With MACE-MPA-0+D3(BJ) (machine-learned potential), we obtain for Ga2AlIn9Se12 in P31m a volume of 28.9 Å³ per atom.
With PET-MAD-S 1.6 (machine-learned potential), we obtain for the (001) surface of HfTi2V2N5 in Immm (22.4 Å film) a surface energy of 3.00 J/m².
Calculations on CaF2-type Al2Pt(110) surface (12.6 Å thick film) with GGA-PBE yield a surface energy of 1.31 J/m².
Calculations on spinel In2ZnO4 with GGA-PBEsol yield a highest zone-centre vibration of the computed cell of 574.7 cm⁻¹.
Calculations on Ca2SiCO6 in R32 with GGA-PBE (remark: doubtful) yield a hole mass (harmonic mean over directions) of 4.579 m_e.
Calculations on Ge substituting for P (next to 4 Al) in Al2InP2As in P3m1 (1-in-8 replacement) with MACE-MPA-0 (machine-learned potential) yield a substitution energy of 1.56 eV.
Calculations on a neutral S vacancy (site 1 of 6) in ordered Hg0.5Cd0.5S in Cm (36-atom supercell, elemental reference states) with GGA-PBE yield a defect formation energy of 1.67 eV.
With r²SCAN, we obtain for the (110) surface of zinc-blende SiGe in F-43m (3.9 Å film, hydrogen-capped) an electron affinity of 2.70 eV.
With r2SCAN+rVV10, we obtain for N substituting for O (next to 1 Ge) in TiNi4GeO8 in F-43m (x_N = 12.5%) (remark: not the ground state) a net spin moment of the cell of 7 μB and a largest spin moment on one atom of 1.605 μB.
Calculations on Li5NCl2(11-20) surface in R-3m (3.6 Å thick film) with HSE yield a theoretical smallest direct gap of 2.063 eV.
With r²SCAN, we obtain for a neutral H vacancy (site 1 of 2) in H4NF in P6_3mc (36-atom supercell) a theoretical widest gap near the Fermi level of 3.242 eV and a theoretical gap between filled and empty levels of 3.066 eV.
With BLYP, we obtain for a neutral O vacancy (3-fold site) in MnSnO4 in P2/m (24-atom cell, from the pure elements) (remark: doubtful: it includes the strain energy of another functional's geometry) a defect formation energy of 2.59 eV.
With r²SCAN, we obtain for ordered Sn0.5Ge0.5ScInSe4 in C222 (remark: doubtful: it includes the strain energy of another functional's geometry) an energy of mixing from GeScInSe4 and SnScInSe4 in the I-4m2 structure of -1.572 meV/atom.
Calculations on a freestanding sheet of MoTaSe4 with r²SCAN yield a work function of 5.58 eV.
Calculations on fcc Co(110) surface (20.0 Å thick film) with GGA-PBE yield a work function of 4.43 eV. Measurements on Co (fcc, Fm-3m) find a work function of 5 eV.
Calculations on a freestanding sheet of γ-InSe in R3m (1-layer-thick film) with HSE06@PBE yield an electron affinity of 4.13 eV. In experiments on InSe (layered, R3m), the electron affinity is 4.45 eV (few layers).
With GGA-PBE, we obtain for Al2Ru(100) surface in I4/mmm (7.9 Å thick film) a surface energy of 2.44 J/m².
With HSE06@PBE, we obtain for ordered Sn0.5Ge0.5Se0.5Te0.5(11-20) surface in R3m (8.4 Å thick film) a theoretical smallest direct gap of 1.088 eV.
Calculations on TaAg3 in Pm-3m with GGA-PBEsol (remark: doubtful: it includes the strain energy of another functional's geometry) yield an energy of formation of 0.64 eV per atom.
Calculations on a neutral Ir antisite on the Ge site in ordered IrSi0.25Ge0.75 in R3 (32-atom supercell, elemental reference states) with GGA-PBEsol (remark: doubtful: the cell isn't fully relaxed) yield a defect formation energy of 1.59 eV.
Calculations on a neutral Si vacancy (site 2 of 2) in ordered Ge0.25Si0.75O2 in C2 (24-atom supercell, elemental reference states) with MACE-MPA-0 (machine-learned potential) yield a defect formation energy of 16.01 eV.
With AM05, we obtain for BiNaTe2(11-20) surface in R-3m (9.0 Å thick film) an electron affinity of 3.62 eV.
Calculations on ordered Ta3Ge0.5Si0.5 in Pm-3 with GGA-PBEsol yield a volume of 16.5 Å³ per atom.
With DFT-LDA, we obtain for ordered Ga0.5Al0.5As0.5Sb0.5 in Cm a theoretical band gap of 0.33 eV.
Calculations on B3NP2(100) surface in Imm2 (7.5 Å thick film) with SCAN yield an ionization potential of 5.84 eV.
With GGA-PBE, we obtain for HfZr3N4 in Pm-3m a transverse speed of sound in a polycrystal of 4.146 km/s and an elastic Debye temperature of 598.4 K.
With GGA-PBEsol, we obtain for K3SbS4 in I-43m a lattice constant a of 7.670 Å, a density of 2.703 g/cm³, a mean distance to the nearest neighbour of 2.654 Å and a shortest distance between two atoms of 2.365 Å.
With RPBE, we obtain for Ti2PbBaO6 in I4mm (remark: doubtful: it includes the strain energy of another functional's geometry) an energy of formation of -2.55 eV per atom.
With optB88-vdW, we obtain for AlInN2 in Cm a volume of 13.1 Å³ per atom.
Calculations on TiSiC2 in P3m1 with PET-MAD-S 1.6 (machine-learned potential) (remark: without LO-TO splitting) yield a top optical phonon of 788 cm⁻¹.
With GGA-PBEsol, we obtain for Heusler SnAg2Li(110) surface (9.3 Å thick film) a density of states within about 0.2 eV of the Fermi level of 0.284 states/eV per atom.
With PET-OMAD-S (machine-learned potential), we obtain for Cd substituting for Ga in luzonite Al0.25Ga0.75As in P-43m (1-in-12 replacement) a substitution energy of 0.90 eV.